According to vdW-DF-C09, In4GaN5 (I-4) has a theoretical electronic band gap of 0.00 eV. Experimentally, Ga0.2In0.8N (alloy, P63mc) has a band gap of 0.98 eV (film, 10 K, photoluminescence).